According to TASK, Ag2CO3 (P21/m) (at 2.5 GPa) has a theoretical lowest direct bandgap of 2.087 eV.

At the DSH level, tetragonal BaO2 (shear strain of +1.5% between the [001] and [110] directions) (remark: doubtful: differences from other cells or methods may come from unequal k-meshes, smearings or other settings) shows a theoretical lowest direct bandgap of 5.465 eV.

At the GLLB-SC level, tetragonal PbTiO3 (P4mm) (uniaxially strained by -2% along [100]) shows a theoretical lowest direct bandgap of 4.091 eV.

According to mBJ, ordered Cd0.25Zn0.75Se (Amm2) has a theoretical lowest direct bandgap of 2.560 eV. Experimentally, Cd0.25Zn0.75Se (alloy, F-43m) has a band gap of 2.46 eV (film, 15 K, photoluminescence).